First-principles data

| formula | symmetry | system | theory | remark | calculated energy band gap [eV] | experiment |
|---|---|---|---|---|---|---|
| GaFe3O6 | R3, #146 | - | DFT-PBE | - | 0.4 | - |
| calcite-type InBO3 | R-3c | - | HSE06@PBE | - | 4.3 | band gap = 5.3 eV (calcite type, powder) |
| WSeTe | - | sheet | DFT-HSE06 | - | 1.9 | - |
| CoNiSi4 | C2/m | -0.8% biaxial strain in the (001) plane | DFT (LDA) | - | 0.0 | - |
| ZnSnO3 | R32 | -3.6% biaxial strain in the (0001) plane | DFT-PBE | - | 1.1 | unstrained ZnSnO3 (R-3): optical gap = 3.7 eV (at an unstated temperature, by optical absorption) |
| ZnPdO2 | Pmna | +2% biaxial strain in the (010) plane, other dimensions held | HSE06@PBE | - | 2.6 | - |
| NaTaS3 | R3m, #160 | P = 2 GPa | PBE0@PBE | - | 1.8 | - |
| trigonal selenium | - | - | r2SCAN+rVV10 | doubtful: it relaxed to a cell whose proportions differ from the given one's by over 8% | 1.1 | band gap = 1.74 eV (hexagonal, 300 K, direct) |
| CSiO4 | Cmmm, #65 | - | HSE06@PBE | - | 4.2 | - |
| Na2MnCoAs2 | P-4m2, #115 | +1.6% biaxial (110) strain at constant perpendicular cell length | WC | doubtful | 0.0 | - |
| Mo3CrN4 | C2/m | +1% uniaxial strain along [0001] | DFT-PBEsol | - | 0.0 | - |
| wurtzite BeTe | P63mc | - | DFT (LDA) | - | 2.1 | BeTe (zinc blende, F-43m): band gap = 2.8 eV (300 K, indirect, optical reflection) |